formula; space group; functional; result; observed
monoclinic Ac₂NiSnO₆; P2₁/c, #14; r2SCAN+U; "average QTAIM atomic volume of Ni 8.7 Å^3; average QTAIM atomic volume of Ac 20.5 Å^3; average QTAIM atomic volume of Sn 9.4 Å^3; average QTAIM atomic volume of O 12.7 Å^3"; -
WN; Pnma; r2SCAN meta-GGA; mean atomic volume 10 A^3/atom; WN (P-6m2): volume = 10.23 Å³/atom (diffraction)
rhombohedral K₂Ac₂RhO₇; R-3c, #167; r2SCAN meta-GGA; formation enthalpy -2.2 eV/atom; -
orthorhombic Y₃Cu₄Zn₂; Amm2, #38; r2SCAN meta-GGA; "elastic stiffness C44 32.3 GPa; elastic stiffness C55 42.1 GPa; elastic stiffness C66 40.2 GPa"; -
monoclinic Rb₃Pa₂USe₆; C2/m, #12; r2SCAN+rVV10; "partial DOS of Pa 6d states at EF per eV and Pa atom 0.35; partial DOS of Pa 5f states at EF per eV and Pa atom 2.58; partial DOS of U 6d states at EF per eV and U atom 0.53; partial DOS of U 5f states at EF per eV and U atom 0.24; partial DOS of Se 4p states at EF per eV and Se atom 0.035"; -
tetragonal Fe₄Co₂GeSi; P-4m2, #115; r2SCAN meta-GGA; calculated energy gap 0.0 eV; -
cubic Ta₆PtAl; Pm-3, #200; r2SCAN meta-GGA; "elastic stiffness C11 405 GPa; elastic stiffness C12 122 GPa; elastic stiffness C44 87.5 GPa"; -
orthorhombic NdIrGe₂; Immm, #71; r2SCAN meta-GGA; formation enthalpy -0.9 eV/atom; -
orthorhombic Y₂Au₃Sn; Pmm2, #25; r2SCAN meta-GGA; "reflectance at a wavelength of 450 nm 44 %; reflectance at a wavelength of 550 nm 50 %; reflectance at a wavelength of 633 nm 53 %; reflectance at a wavelength of 650 nm 52 %"; -
orthorhombic Y₂MgCo₂; Cmmm, #65; r2SCAN meta-GGA; "Vzz at the Y nucleus -2.30 ×10²¹ V/m²; Y-site field-gradient asymmetry parameter 0.67; Vzz at the Mg nucleus -1.30 ×10²¹ V/m²; Mg-site field-gradient asymmetry parameter 0.20; magnitude of e²qQ/h at the Mg site 6.27 MHz; highest-frequency Mg NQR line 1.87 MHz"; -
triclinic Tl₂HgReCl₈; P-1, #2; r2SCAN+rVV10; mean atomic volume 28 A^3/atom; -
monoclinic Cs₂RbKF₄; P2/m, #10; r2SCAN meta-GGA; formation enthalpy -2.9 eV/atom; -